W₄Se₅Te₃ [No. 156], +2% biaxial strain in the (0001) plane by r2SCAN+D3(BJ) -> unit-cell edge length a 3.452 Å, lattice parameter c 26.70 Å, volumetric mass density 9.120 g/cm3, mean nearest-neighbor separation 2.597 Å, d_min(W–first shell) 2.553 Å, first-shell W bond distance (max.) 2.716 Å
C13H6Cl2N3O2 [P21/c], -3% biaxial strain in the (001) plane by N12-SX -> calculated minimum direct band gap 1.197 eV
Si₂N₂O [No. 36], +1.2% shear strain between [100] and [001] by HSE06 -> mean nearest-neighbor separation 1.661 Å, d_min(O–first shell) 1.622 Å, first-shell O bond distance (max.) 1.623 Å
NaSrHfBiO₆ [No. 216] by PBEsol -> atomic volume 13.9 A^3/atom
C₁₃H₁₀N₄O₅ [No. 5] by SevenNet-l3i5+D3(BJ) (machine-learned potential) -> atomic volume 9.6 A^3/atom [observed: volume = 9.89 Å³/atom (120 K, diffraction)]
h-WO₃ [No. 191], +2.25% shear strain between [1-100] and [0001] by PET-OMat-S (machine-learned potential) -> E(ε) − E(0) 1.452 meV atom⁻¹, shear component of the stress tensor 1.314 GPa
MnFeGe [No. 59], at 2 GPa by r²SCAN -> atomic volume 13.1 A^3/atom
CTe₂ [No. 60], +0.8% biaxial strain in the (001) plane by LDA (remark: doubtful) -> conduction-band effective mass 0.69 m_0